Calculated properties

Within SevenNet-l3i5 (machine-learned potential), La2Y3LuO9 in P3m1 is found to have a polycrystalline shear modulus in the Voigt-Reuss-Hill approximation of 25.52 GPa, a Hill-averaged Young's modulus of 71.84 GPa, an elastic tensor component C11 of 210.4 GPa, an elastic tensor component C12 of 140.3 GPa, an elastic tensor component C13 of 88.64 GPa and an elastic tensor component C33 of 150.7 GPa.
SrTa7O9 in P4/mmm was studied in MACE-MPA-0 (machine-learned potential), where its polycrystalline shear modulus in the Voigt-Reuss-Hill approximation equals 85.62 GPa, its Hill-averaged Young's modulus equals 224.4 GPa, its elastic tensor component C11 equals 364.0 GPa, its elastic tensor component C12 equals 138.1 GPa, its elastic tensor component C13 equals 139.4 GPa and its elastic tensor component C33 equals 246.5 GPa.
ZnSiO3 in Pnma was studied in SevenNet-l3i5+D3(BJ) (machine-learned potential), where its polycrystalline shear modulus in the Voigt-Reuss-Hill approximation equals 128.9 GPa, its Hill-averaged Young's modulus equals 333.4 GPa, its ν_VRH equals 0.293, its longitudinal wave velocity of the polycrystalline aggregate equals 8.891 km s⁻¹, its S-wave velocity of the polycrystalline material equals 4.812 km s⁻¹ and its elastic Debye temperature θ_D equals 785.3 K.
Within SevenNet-0 (machine-learned potential), ZrW2NbC4 in C2/m is found to have a polycrystalline shear modulus in the Voigt-Reuss-Hill approximation of 73.09 GPa, a Hill-averaged Young's modulus of 203.3 GPa, a ν_VRH of 0.391, a longitudinal wave velocity of the polycrystalline aggregate of 6.092 km s⁻¹, a S-wave velocity of the polycrystalline material of 2.576 km s⁻¹ and an elastic Debye temperature θ_D of 386.4 K.
Within PET-OMat-S (machine-learned potential), Ag7Cu in Fmmm is found to have a polycrystalline shear modulus in the Voigt-Reuss-Hill approximation of 18.09 GPa, a Hill-averaged Young's modulus of 50.81 GPa, a ν_VRH of 0.405, a longitudinal wave velocity of the polycrystalline aggregate of 3.374 km s⁻¹, a S-wave velocity of the polycrystalline material of 1.350 km s⁻¹ and an elastic Debye temperature θ_D of 176.6 K.
Rb3KMg2Pb2 in #6 was studied in PET-OMAD-S (machine-learned potential), where its polycrystalline shear modulus in the Voigt-Reuss-Hill approximation equals 6.12 GPa, its Hill-averaged Young's modulus equals 15.17 GPa, its ν_VRH equals 0.238, its longitudinal wave velocity of the polycrystalline aggregate equals 2.182 km s⁻¹, its S-wave velocity of the polycrystalline material equals 1.279 km s⁻¹ and its elastic Debye temperature θ_D equals 121.4 K.
Within r2SCAN+D3(BJ), Kr (krypton) in #225 is found to have a polycrystalline shear modulus in the Voigt-Reuss-Hill approximation of 1.89 GPa, a Hill-averaged Young's modulus of 4.72 GPa, an elastic tensor component C11 of 4.62 GPa, an elastic tensor component C12 of 2.39 GPa and an elastic tensor component C44 of 2.69 GPa.
Within PET-OMAD-S (machine-learned potential), Ba2BiBr in #166 (using the Ba2BiI cell parameters) is found to have a polycrystalline shear modulus in the Voigt-Reuss-Hill approximation of 8.66 GPa, a Hill-averaged Young's modulus of 21.24 GPa, an elastic tensor component C11 of 30.75 GPa, an elastic tensor component C12 of 10.93 GPa, an elastic tensor component C13 of 6.48 GPa and an elastic tensor component C33 of 15.57 GPa.
Within SevenNet-0 (machine-learned potential), KLi2InF6 in R-3 is found to have a polycrystalline shear modulus in the Voigt-Reuss-Hill approximation of 14.30 GPa, a Hill-averaged Young's modulus of 37.49 GPa, a ν_VRH of 0.311, a longitudinal wave velocity of the polycrystalline aggregate of 4.169 km s⁻¹, a S-wave velocity of the polycrystalline material of 2.184 km s⁻¹ and an elastic Debye temperature θ_D of 291.1 K.
Within PET-OMat-S (machine-learned potential), ZrAlGe in #63 is found to have a polycrystalline shear modulus in the Voigt-Reuss-Hill approximation of 62.08 GPa, a Hill-averaged Young's modulus of 155.1 GPa, a ν_VRH of 0.249, a longitudinal wave velocity of the polycrystalline aggregate of 5.709 km s⁻¹, a S-wave velocity of the polycrystalline material of 3.300 km s⁻¹ and an elastic Debye temperature θ_D of 412.2 K.
Within r2SCAN, Ag2CdGeTe3Se in #8 is found to have a polycrystalline shear modulus in the Voigt-Reuss-Hill approximation of 14.09 GPa, a Hill-averaged Young's modulus of 38.18 GPa, a ν_VRH of 0.355, a longitudinal wave velocity of the polycrystalline aggregate of 3.280 km s⁻¹ and a S-wave velocity of the polycrystalline material of 1.554 km s⁻¹.
TaFe2P2 in #164 was studied in SevenNet-l3i5 (machine-learned potential), where its polycrystalline shear modulus in the Voigt-Reuss-Hill approximation equals 74.16 GPa, its Hill-averaged Young's modulus equals 199.5 GPa, its elastic tensor component C11 equals 332.5 GPa, its elastic tensor component C12 equals 209.8 GPa, its elastic tensor component C13 equals 155.9 GPa and its elastic tensor component C33 equals 259.5 GPa.
V5MnFe4 in #123 was studied in SevenNet-l3i5 (machine-learned potential), where its polycrystalline shear modulus in the Voigt-Reuss-Hill approximation equals 20.43 GPa, its Hill-averaged Young's modulus equals 59.23 GPa, its elastic tensor component C11 equals 261.7 GPa, its elastic tensor component C12 equals 178.8 GPa, its elastic tensor component C13 equals 169.6 GPa and its elastic tensor component C33 equals 217.1 GPa.
Within MACE-MPA-0 (machine-learned potential), MgCd4S3Se2 in R3m is found to have a polycrystalline shear modulus in the Voigt-Reuss-Hill approximation of 13.98 GPa, a Hill-averaged Young's modulus of 38.13 GPa, an elastic tensor component C11 of 70.50 GPa, an elastic tensor component C12 of 36.92 GPa, an elastic tensor component C13 of 31.64 GPa and an elastic tensor component C33 of 78.00 GPa.
Within MACE-MPA-0 (machine-learned potential), Ni7Pd9 in #139 is found to have a polycrystalline shear modulus in the Voigt-Reuss-Hill approximation of 64.65 GPa, a Hill-averaged Young's modulus of 171.9 GPa, an elastic tensor component C11 of 227.8 GPa, an elastic tensor component C12 of 131.4 GPa, an elastic tensor component C13 of 149.3 GPa and an elastic tensor component C33 of 199.1 GPa.
Within r2SCAN+rVV10, CoAsO4 in #30 is found to have a polycrystalline shear modulus in the Voigt-Reuss-Hill approximation of 167.2 GPa, a Hill-averaged Young's modulus of 412.5 GPa, a ν_VRH of 0.233, a longitudinal wave velocity of the polycrystalline aggregate of 8.764 km s⁻¹ and a S-wave velocity of the polycrystalline material of 5.168 km s⁻¹.
Hf3TiC2Te2 in #164 was studied in SevenNet-l3i5 (machine-learned potential), where its polycrystalline shear modulus in the Voigt-Reuss-Hill approximation equals 45.95 GPa, its Hill-averaged Young's modulus equals 124.9 GPa, its elastic tensor component C11 equals 221.2 GPa, its elastic tensor component C12 equals 110.0 GPa, its elastic tensor component C13 equals 117.2 GPa and its elastic tensor component C33 equals 203.8 GPa.
Experiment gives TaB2 (P6/mmm) a shear modulus of 228 GPa (powder) and a Young's modulus of 478 GPa (ceramic, 298 K, extrapolated to zero porosity). Within PET-OMat-S (machine-learned potential), hexagonal tantalum diboride is found to have a polycrystalline shear modulus in the Voigt-Reuss-Hill approximation of 200.4 GPa, a Hill-averaged Young's modulus of 489.3 GPa, an elastic tensor component C11 of 593.9 GPa, an elastic tensor component C12 of 134.1 GPa, an elastic tensor component C13 of 197.3 GPa and an elastic tensor component C33 of 406.7 GPa.
Within SevenNet-l3i5 (machine-learned potential), PdNi2Au2In in #156 is found to have a polycrystalline shear modulus in the Voigt-Reuss-Hill approximation of 22.76 GPa, a Hill-averaged Young's modulus of 64.94 GPa, an elastic tensor component C11 of 195.4 GPa, an elastic tensor component C12 of 141.7 GPa, an elastic tensor component C13 of 103.3 GPa and an elastic tensor component C33 of 236.9 GPa.
Within MACE-MPA-0 (machine-learned potential), Ti3Ni13 in P-6m2 is found to have a polycrystalline shear modulus in the Voigt-Reuss-Hill approximation of 80.81 GPa, a Hill-averaged Young's modulus of 211.4 GPa, an elastic tensor component C11 of 303.5 GPa, an elastic tensor component C12 of 141.8 GPa, an elastic tensor component C13 of 106.7 GPa and an elastic tensor component C33 of 331.8 GPa.
LiAgCrO4 in #82 was studied in PBEsol, where its polycrystalline shear modulus in the Voigt-Reuss-Hill approximation equals 11.74 GPa, its Hill-averaged Young's modulus equals 32.40 GPa, its elastic tensor component C11 equals 55.55 GPa, its elastic tensor component C12 equals 31.83 GPa and its elastic tensor component C13 equals 43.09 GPa.
MgPb3Sn2S6 in #156 was studied in PET-OMat-S (machine-learned potential), where its polycrystalline shear modulus in the Voigt-Reuss-Hill approximation equals 25.93 GPa, its Hill-averaged Young's modulus equals 67.10 GPa, its elastic tensor component C11 equals 79.80 GPa, its elastic tensor component C12 equals 33.85 GPa, its elastic tensor component C13 equals 44.32 GPa and its elastic tensor component C33 equals 86.86 GPa.
Within PET-OMat-S (machine-learned potential), MgAl2Se4 in #46 (C2 site ordering) is found to have a polycrystalline shear modulus in the Voigt-Reuss-Hill approximation of 20.96 GPa, a Hill-averaged Young's modulus of 53.26 GPa, a maximum zone-centre phonon frequency ω_max of the modelled cell of 399.1 cm^-1, an energy relative to the ordered P-42m structure of 28.18 meV atom⁻¹, a ν_VRH of 0.270 and a longitudinal wave velocity of the polycrystalline aggregate of 4.282 km s⁻¹.
Within PBEsol, KVCl6 in #216 is found to have a polycrystalline shear modulus in the Voigt-Reuss-Hill approximation of 3.05 GPa, a Hill-averaged Young's modulus of 8.27 GPa, an elastic tensor component C11 of 11.70 GPa, an elastic tensor component C12 of 8.41 GPa and an elastic tensor component C44 of 4.61 GPa.